{"compound": "Bi3TeBr7", "space_group": "P-3m1", "method": "HSE06+D3", "calculated band gap [eV]": 2.76}
{"compound": "ZnSc2Te5 (zinc scandium telluride)", "space_group": "P3m1", "method": "DFT-PBEsol", "magnetic moment [μB/atom]": 0.00}
{"compound": "arsenolite (As4O6)", "space_group": "Fd-3m", "method": "DFT-r2SCAN", "remark": "without LO-TO splitting", "maximum zone-center phonon frequency (no LO-TO splitting) [1/cm]": 790, "experimental value": "As4O6 (P21/c): highest zone-centre phonon 814 cm⁻¹ (Raman)"}
{"compound": "UCoC2 (uranium cobalt carbide)", "space_group": "Amm2", "method": "DFT-r2SCAN", "volume [Å^3/atom]": 12.2}
{"compound": "Al4CO4", "space_group": "Cmc21", "method": "a calculation of effective masses (r2SCAN on HSE06's structure, without spin-orbit coupling)", "abs(E_v↑ − E_v↓) [eV]": 0.00}
{"compound": "TiAsTe", "space_group": "Immm", "method": "phonons alone in r2SCAN, at 300 K", "electronic mean free path ℓ at room temperature calculated with r²SCAN [nm]": 21.9}
{"compound": "SnGe2Te3", "space_group": "P3m1", "method": "DFT-HSE06", "calculated min. direct gap [eV]": 0.85}
{"compound": "rocksalt KBr", "space_group": "Fm-3m", "method": "vdW-DF-cx", "magnetic moment [μB/atom]": 0.00}
{"compound": "CaIn2S4 (calcium indium sulfide)", "space_group": "I-4", "method": "DFT-r2SCAN", "volume [Å^3/atom]": 26.8, "experimental value": "CaIn2S4 (Fd-3m): volume 22.33 Å³/atom (diffraction)"}
{"compound": "Ni4BeB4 (nickel beryllium boride)", "space_group": "P-4m2", "method": "DFT-r2SCAN", "rigidity modulus [GPa]": 110, "Young's modulus of elasticity [GPa]": 285}
{"compound": "Li5TaSi2O9", "space_group": "P4mm", "method": "DFT-r2SCAN", "volume [Å^3/atom]": 10.7}
{"compound": "CaPdSb (calcium palladium antimonide)", "space_group": "Pnma", "method": "DFT-r2SCAN", "flat-surface solar absorptance [%]": 55, "T_vis (daylight, 200 nm thick film) [%]": 0.0}
{"compound": "RuSbAs", "space_group": "Pmn21", "method": "DFT-r2SCAN", "remark": "without LO-TO splitting", "maximum zone-center phonon frequency (no LO-TO splitting) [1/cm]": 273}
{"compound": "RbI3 (rubidium iodide)", "space_group": "Pnma", "method": "r2SCAN+rVV10", "calculated min. direct gap [eV]": 2.07}
{"compound": "CsHgSb (cesium mercury antimonide)", "space_group": "P-6m2", "method": "r2SCAN+rVV10", "magnetic moment [μB/atom]": 0.00}
{"compound": "K2NaAlH6 (potassium sodium aluminum hydride)", "space_group": "Fm-3m", "method": "r2SCAN+rVV10", "calculated band gap [eV]": 3.06}
{"compound": "Ga4GeS4", "space_group": "I-4", "method": "r2SCAN+rVV10", "E_f [eV/atom]": -0.66}
{"compound": "LiGe2N3", "space_group": "Cmc21", "method": "r2SCAN+rVV10", "calculated Kane parameter E_p for the transition across the lowest direct bandgap [eV]": 0.01}
{"compound": "Mg2ScO2N", "space_group": "I4/mmm", "method": "DFT-r2SCAN", "density [g cm⁻³]": 3.79, "energy relative to the most stable decomposition products [meV/atom]": 61, "E_coh [eV/atom]": 5.63}
{"compound": "BaS2", "space_group": "C2/c", "method": "DFT-HSE06", "calculated min. direct gap [eV]": 2.75}
{"compound": "Mo2O6·H2O", "space_group": "Cc", "method": "DFT-r2SCAN", "E_f [eV/atom]": -1.75}
{"compound": "Ba2ScO3F", "space_group": "I4mm", "method": "DFT-r2SCAN", "density [g cm⁻³]": 5.52, "energy relative to the most stable decomposition products [meV/atom]": -15, "E_coh [eV/atom]": 6.05}
{"compound": "TlC4N3", "space_group": "R-3c", "method": "DFT-r2SCAN", "electronic dielectric constant": 3.34, "min ω_opt(Γ) [1/cm]": 36, "frequency of the highest optical mode at the Γ point (LO–TO splitting included) [1/cm]": 2268}
{"compound": "TlInTe (thallium indium telluride)", "space_group": "P-3m1", "system": "wavelength: 633, thickness: 10", "method": "PBEsol, for the best-conducting or the mean polarisation", "E_pl of the lowest plasmon mode (best-conducting or average polarization) [eV]": 5.45, "photon energy at which the interband ε_2 reaches 1 for the best-conducting or the mean polarization [eV]": 0.40}
{"compound": "Ti3C2Cl2", "space_group": "P-3m1", "method": "r2SCAN+rVV10", "magnetic moment [μB/atom]": 0.00}
{"compound": "BaB2O4", "space_group": "P21/c", "method": "DFT-r2SCAN", "density [g cm⁻³]": 3.74, "E_coh [eV/atom]": 6.57, "experimental value": "BaB2O4 (β, R3c): density 3.849 g/cm³"}
{"compound": "K2WO4 (potassium tungsten oxide)", "space_group": "C2/m", "method": "DFT-HSE06", "calculated min. direct gap [eV]": 6.50, "calculated electronic band gap E_g with SOC included [eV]": 6.28}
{"compound": "In2PO2N", "space_group": "Cmc21", "method": "an independent-particle absorption spectrum (r2SCAN, shifted to HSE06's gap)", "589 nm birefringence": 0.432, "index of refraction n for 589 nm light": 3.00, "calculated offset of the absorption edge above E_g [eV]": 0.46}
{"compound": "NaRhS2 (sodium rhodium sulfide)", "space_group": "R-3m", "system": "temperature: 300", "method": "DFT-r2SCAN", "lattice thermal conductivity along the most conductive direction at room temperature (BTE, r2SCAN) [W m⁻¹ K⁻¹]": 13.32, "κ_L (avg., isotopically pure, 300 K, r2SCAN-BTE) [W m⁻¹ K⁻¹]": 9.84, "four-phonon scattering fraction for heat-carrying modes at room temperature from the Boltzmann transport equation with r2SCAN [%]": 12, "Λ at κ_cum/κ_L = 0.5 (r2SCAN phonon BTE, 300 K) [nm]": 32.6}
{"compound": "K4PtTe2 (potassium platinum telluride)", "space_group": "R-3m", "method": "r2SCAN+rVV10", "remark": "without LO-TO splitting", "maximum zone-center phonon frequency (no LO-TO splitting) [1/cm]": 187}
{"compound": "OsBeGe (osmium beryllium germanide)", "space_group": "Fdd2", "system": "element: Ge", "method": "PBEsol, harmonic", "lowest Γ-point optical phonon frequency (PBEsol, negative if imaginary) [1/cm]": 139, "ω_max(Γ) (PBEsol, no NAC) [1/cm]": 519, "min ω_ph(q) over cell-doubling q (PBEsol, < 0 if imaginary) [1/cm]": 82, "largest imaginary phonon frequency from PBEsol (shown as negative, 0 if none) [1/cm]": 0, "maximum phonon frequency (PBEsol) [1/cm]": 534, "average phonon frequency (PBEsol) [1/cm]": 268}
{"compound": "BaHgI2", "space_group": "Fm-3m", "method": "r2SCAN+rVV10", "volume [Å^3/atom]": 37.4}